Task: estimate the DFT (LDA) result for alpha-mercuric sulfide.
Answer: V/N 21.3 Å³ per atom
When it is measured, the volume is 23.55 Å³/atom (diffraction).

Q: What does PET-OMat-S (machine-learned potential) give for MgTiRh4Zn2 (P4/mmm) (P4/mmm order with 33% unlike pairs)?
A: The relative energy taking the P4/mmm atomic ordering with 100% unlike-species pairs as zero is 13.16 meV atom⁻¹.